With PET-OMat-S (machine-learned potential), we obtain for orthorhombic C5Mo3TiW (space group Amm2, #38) (remark: without LO-TO splitting) a highest-frequency Γ mode without LO–TO splitting of 653 1/cm.

With HSE06, we obtain for orthorhombic Al2AsSb (space group Aem2, #39) (on the lattice of Ga2AsSb) a calculated bandgap of 1.6 eV.

With rSCAN, we obtain for tetragonal FeMn2NPd (space group P4/mmm, #123) (remark: doubtful) a volume per atom of 12 Å^3/atom.

Calculations on HgTe (space group P63/mmc) with LDA yield a volume per atom of 32 Å^3/atom. Experimentally, HgTe (F-43m) has a volume of 33.85 Å³/atom (diffraction).

Calculations on orthorhombic LaPb3Se4 (space group Cmmm, #65) with PBEsol yield a DOS within ~0.2 eV of E_F of 0.385 states/eV per atom.

With r2SCAN, we obtain for Re4S2Te3Se3 (space group Pm) a DOS within ~0.4 eV of E_F of 0.286 states/eV per atom.

With MS-PBEl, we obtain for NbVB2 (space group P-1) (remark: doubtful: it includes the strain energy of another functional's geometry) a relative energy vs. Amm2 ordering of 19.11 meV/atom.

Calculations on tetragonal AuCoMn2Sb2 (space group P-4m2, #115) with LDA yield a DOS within ~0.2 eV of E_F of 0.283 states/eV per atom, a spin polarisation near the Fermi level of 95.70 % and a largest atomic spin magnetic moment of 3.480 Bohr magnetons.

Calculations on tetragonal CaMgSi7Sr (space group P-4m2, #115) with PBEsol (remark: doubtful) yield a DOS within ~0.4 eV of E_F of 0.324 states/eV per atom.

With HISS, we obtain for orthorhombic AlBa3GeSn2 (space group Imm2, #44) (-3% uniaxial strain along [100]) a volume per atom of 34 Å^3/atom.

With optB88-vdW, we obtain for tetragonal CoPtSi2Sr2 (space group P-4m2, #115) (remark: doubtful: it relaxed to a cell whose proportions differ from the given one's by over 8%) an elastic stiffness c33 of 28.82 GPa, an elastic stiffness c44 of 31.82 GPa, a ν (Hill average) of 0.183, a v_L (polycrystal) of 3.495 km s⁻¹, a transverse acoustic velocity v_T in polycrystalline form of 2.178 km s⁻¹ and an elastic Debye temperature θ_D of 252.4 K.

Calculations on cubic Cu4InLi (space group F-43m, #216) with r2SCAN yield a volume per atom of 14 Å^3/atom.